Calculated properties

Compound, Symmetry, System, Method, Remark, Highest-frequency Γ mode without LO–TO splitting [1/cm], experimental value
Ag2PdO2, Immm, at 4 GPa, PET-OMat-S (machine-learned potential), without LO-TO splitting, 470, -
LaIr3Ge2, P6/mmm, +3% uniaxial strain along [1-100], DFT-r2SCAN, without LO-TO splitting, 265, -
ordered Ga0.5Al0.5As0.5Sb0.5, "P3m1, #156", under biaxial strain of -1.5% in the (0001) plane, PET-MAD-S 1.6 (machine-learned potential), without LO-TO splitting, 362, -
Ga2AlAs3, P3m1, -2.4% biaxial strain in the (10-10) plane, PET-OMAD-S (machine-learned potential), without LO-TO splitting, 374, -
1T-HfSe2, -, under biaxial strain of +1% in the (0001) plane, DFT (LDA), without LO-TO splitting, 215, -
wurtzite ZnO, -, "+2.4% strain along the [0001] axis, no transverse cell relaxation", DFT (LDA), without LO-TO splitting, 560, "unstrained ZnO (P63mc): highest zone-centre phonon = 551.7 cm⁻¹ (single crystal, 10 K, inelastic neutron scattering)"
KNaSi7, P3m1, -, PET-OMat-S (machine-learned potential), without LO-TO splitting, 351, -
K3Cl2Br, "P-3m1, #164", "+2% biaxial strain in (0001), no Poisson relaxation", DFT-PBE, without LO-TO splitting, 118, -
anatase-type ZrO2, -, -, DFT-r2SCAN, without LO-TO splitting, 618, "ZrO2 (monoclinic, P21/c): highest zone-centre phonon = 757 cm⁻¹ (highest Raman-active mode, Raman spectroscopy)"
Cu2H2OS, Pm, -, DFT-PBE, without LO-TO splitting, 3607, -
B3PAs2, "Imm2, #44", -, rev-vdW-DF2, without LO-TO splitting, 762, -
MgGeO3, "R32, #155", -, rigid-ion Morse (force field), without LO-TO splitting, 847, "MgGeO3 (R-3): highest zone-centre phonon = 722 cm⁻¹ (powder, Raman and infrared spectroscopy)"
HfO2, "P4_2/nmc, #137", -, vdW-DF-cx, without LO-TO splitting, 676, HfO2 (P21/c): highest zone-centre phonon = 773 cm⁻¹ (Raman scattering)
ScNbO4, P-4m2, -, DFT-PBE, without LO-TO splitting, 636, -
WZ InP, -, uniaxial strain ε = -0.8% along [1-100], DFT-PBEsol, without LO-TO splitting, 327, "unstrained InP (zincblende, F-43m): highest zone-centre phonon = 308.2 cm⁻¹ (4.2 K, quoted from earlier work)"
β-GaS, P63/mmc, "+1.5% uniaxial strain along [1-100], other dimensions held", PBE+D3(BJ), without LO-TO splitting, 354, "unstrained GaS (layered hexagonal, P63/mmc): highest zone-centre phonon = 359 cm⁻¹ (Raman spectroscopy)"